orthorhombic VRh2 (Pnma); PET-OMat-S (machine-learned potential); cell volume per atom 13.9 Å^3/atom
orthorhombic NiPdZn10 (Imm2); SevenNet-l3i5 (machine-learned potential); cell volume per atom 14.2 Å^3/atom
orthorhombic Cu3Ni3Sb2 (Fmmm); MACE-MPA-0 (machine-learned potential); cell volume per atom 13.8 Å^3/atom
trigonal CaBi2O6 (P-31m); AM05; cell volume per atom 15.0 Å^3/atom
orthorhombic manganese monoboride (Cmcm); PET-OMat-S (machine-learned potential); cell volume per atom 8.3 Å^3/atom; vs experiment: MnB (Pnma): volume = 8.58 Å³/atom (diffraction)
monoclinic AgGaOS (P21/c); PBEsol; cell volume per atom 17.9 Å^3/atom
triclinic Ag3Zn4Al4 (P-1); r²SCAN; cell volume per atom 15.7 Å^3/atom
monoclinic Ag2GeS3 (P21/c); r²SCAN; cell volume per atom 22.2 Å^3/atom; vs experiment: Ag2GeS3 (Cmc21): volume = 22.06 Å³/atom (diffraction)
tetragonal Ca2HFBr2 (P-4m2); optB88-vdW; cell volume per atom 19.8 Å^3/atom
ZnCdS2 (Pm); HSE06; cell volume per atom 22.6 Å^3/atom
monoclinic In2GaAl2BAs6 (Cm); PBEsol; cell volume per atom 22.7 Å^3/atom
tetragonal BeGeSb2 (I-42d); r2SCAN+D3(BJ); cell volume per atom 24.9 Å^3/atom
rhombohedral PdSnSe2 (R-3m); r2SCAN+SOC; cell volume per atom 21.4 Å^3/atom
monoclinic silicon (P21/m); PBEsol; cell volume per atom 20.6 Å^3/atom; vs experiment: Si (Fd-3m): volume = 20.02 Å³/atom (298 K, diffraction)
monoclinic In6N2AsPSb2 (Cm); r²SCAN; cell volume per atom 25.3 Å^3/atom
monoclinic HfWS4 (P21); PET-OMat-S+D3(BJ) (machine-learned potential); cell volume per atom 17.4 Å^3/atom